DFT-r2SCAN gives orthorhombic Ag2HfS3 (Cmce) a shear elastic modulus of 22 GPa and a modulus of elasticity in tension of 61 GPa.

DFT-r2SCAN gives monoclinic RbO3 (P2_1) a ρ of 3.15 g/cm³, an E_compound − E_competing phases of 53 meV atom⁻¹ and a cohesive energy of 2.98 eV/atom.

RPBE predicts that the (10-11) rhombohedral MnFe3Si4 surface (R3) (remark: on the MnSi side of (10−11), next to Mn) has an E_ads(dissociated H2, adjacent fragments, RPBE) of -0.23 eV.

DFT-r2SCAN predicts that reidite (ZrSiO4) (I41/a) has a calculated electronic band gap of 4.7 eV. Experimentally, ZrSiO4 (I41/amd) has a band gap of 7.1 eV (estimate from synchrotron-excited luminescence spectra).

r²SCAN+U predicts that a neutral vacant O site in 1T-Li2NiO2 (under oxygen-rich conditions) has a ΔEf of 6.1 eV.

r²SCAN+U+rVV10 predicts that the (121) orthorhombic YScO3 surface (Pnma) has an IP of 6.4 eV.

DFT-r2SCAN predicts that the (101) tetragonal AgZn2InS4 surface (I-4) has a surface energy per unit area of 0.7 J/m2.

DFT-r2SCAN gives Ti2GeC MAX phase (P6_3/mmc) a formation enthalpy of -0.9 eV/atom.

DFT-r2SCAN gives orthorhombic Cu6ZnIn (Pmm2) a total magnetic moment per atom of 0.0 μ_B/atom.

r²SCAN+rVV10 predicts that hexagonal DyPt2In (P6_3/mmc) has a volume of 20 Å³/atom.

r²SCAN+rVV10 predicts that rhombohedral RbTbSe2 (R-3m) has a ρ of 5.52 g/cm³ and an E_compound − E_competing phases of -186 meV atom⁻¹.

r²SCAN+rVV10 gives rhombohedral Mg3Al2Se6 (R-3m) a formation enthalpy of -1.3 eV/atom.

r²SCAN+U+rVV10 predicts that Na3NbO4 (Pmn21) (no spin) has a volume of 14 Å³/atom. In experiments on Na3NbO4 (C2/m), the volume is 12.16 Å³/atom (20 K, diffraction).

r²SCAN+rVV10 gives monoclinic ReB26N27 (Cm) a volume of 9 Å³/atom.

DFT-PBEsol gives the (001) surface of Hf2Zr2N3 (C2/m) a work function φ of 3.6 eV.

DFT-r2SCAN gives Lu2Ru2O7 (Fd-3m) a ρ of 8.69 g/cm³, an E_compound − E_competing phases of -16 meV atom⁻¹ and a cohesive energy of 6.16 eV/atom.